First-principles data

Formula	Space group	System	Functional	Remark	Result	experimental value
BaPb₃	R-3m	-0.75% (0001) biaxial strain	DFT-r2SCAN	-	a-axis length 7.338 Å; unit-cell edge length c 26.21 Å; D_calc 9.278 g/cm3; avg. NN distance rNN 3.373 Å; shortest bond length from Pb to its first coordination sphere 3.158 Å; longest Pb bond length in the first coordination shell 4.180 Å	unstrained BaPb3 (Mg3In type, R-3m): density = 9.62 g/cm³ (single crystal, X-ray density, single-crystal X-ray diffraction); unstrained BaPb3 (hR36, R-3m): a = 7.298, c = 25.765 Å
CuZnAs	F-43m	-	SevenNet-l3i5 (machine-learned potential)	without LO-TO splitting	highest optical phonon frequency at Γ 149 cm⁻¹	-
AgCd₂CCl	P4/mmm	[100]–[001] shear strain: +0.75%	MACE-MPA-0 (machine-learned potential)	-	energy relative to the unstrained structure 0.050 meV per atom; shearing stress (τ) 0.106 GPa	-
copper(I) bromide	-	2D form	PBEsol+D3	-	ionization energy 5.11 eV	-
cubic cesium lead bromide	Pm-3m	+3% uniaxial deformation along [110], cell otherwise fixed	GW (G₀W₀@PBE)	-	calculated bandgap 2.43 eV	-
IrV₂NbO₈	C2/m	-	DFT-PBE	-	net spin moment 0.16 Bohr magnetons per atom	-
tetranickel nitride	P-43m	-	revPBE	doubtful: it includes the strain energy of another functional's geometry	formation energy from the elements 0.24 eV per atom	-
Cs₂AgInI₆	P4/mmm	-	DFT-PBEsol	-	D_calc 5.146 g/cm3; avg. NN distance rNN 3.133 Å; a-axis length 5.853 Å; unit-cell edge length c 11.77 Å; average of the 6 shortest interatomic distances from the Ag site 2.946 Å	-
Mg₅ZnO₆	C2/m	-	DFT-PBEsol	doubtful	directionally averaged hole effective mass (harmonic mean) 2.342 mₑ	-
K2Co2O3F2	Cm	-	PBE+U	-	net spin moment 0.00 Bohr magnetons per atom	-
manganese selenide	I-4m2	-	DFT-PBE	-	compression modulus 49 GPa	-
Mn₂BiAs	P-6m2	-	DFT-PBEsol	-	net spin moment 1.45 Bohr magnetons per atom	-
calcium cyanamide	R-3m	uniaxial strain ε = -2.4% along [11-20]	DFT-PBE	without LO-TO splitting	highest optical phonon frequency at Γ 2056 cm⁻¹	unstrained CaCN2 (R-3m): highest zone-centre phonon = 2031 cm⁻¹ (powder, IR absorption)
Ba₂ZrPbO₆	P4/mmm	-	DFT-PBEsol	doubtful	directionally averaged hole effective mass (harmonic mean) 0.852 mₑ	-
TaNO	C2/m	-0.5% uniaxial strain along [010]	DFT-PBEsol	-	calculated direct band gap 2.399 eV	unstrained TaNO (C2/m): smallest direct gap = 2.59 eV (powder, optical)
antifluorite lithium telluride	-	-	DFT-PBE	-	lowest Γ-point phonon frequency excluding acoustic modes (imaginary reported as negative) 246.5 cm⁻¹; orientationally averaged electronic relative permittivity εr,∞ 4.990; isotropically averaged refractive index n(λ → ∞) 2.234; double refraction (ne − no) 0.000	-
KBe₂BO₃F₂	R-3c	uniaxial strain ε = +1.2% along [0001]	PET-OMat-S (machine-learned potential)	-	energy relative to the unstrained structure 0.153 meV per atom; stress along the uniaxial loading direction (positive for tension) 0.336 GPa	-
MgZnO₂	Pmn2₁	-	DFT-PBEsol	-	V/N 12.4 A^3/atom	-
wurtzite InSb	P63mc	-	DFT-PBE	-	V/N 36.2 A^3/atom	InSb (F-43m): volume = 34.12 Å³/atom (diffraction)
Se₃As₂S₁₁	P-1	+1.6% uniaxial deformation along [001], cell otherwise fixed	PBE+D3(BJ)	-	energy relative to the unstrained structure 0.542 meV per atom; stress along the uniaxial loading direction (positive for tension) 0.528 GPa	-
In₂CuSn₃	P6₃/mmc	-	MACE-MPA-0 (machine-learned potential)	-	formation energy from the elements 0.05 eV per atom	-
PZT 50/50	Pmm2	-1.5% (100) biaxial strain	DFT (LDA)	doubtful	directionally averaged hole effective mass (harmonic mean) 0.703 mₑ	-
AgTlSe₂	I4₁/amd	-	PET-OMat-S (machine-learned potential)	without LO-TO splitting	highest optical phonon frequency at Γ 151 cm⁻¹	-
Co2SbAsS2	P21	-1.6% biaxial strain in the (001) plane	DFT-PBE	-	longest As bond length in the first coordination shell 2.394 Å; ε⊥ (normal to the (001) plane) 0.609 %	-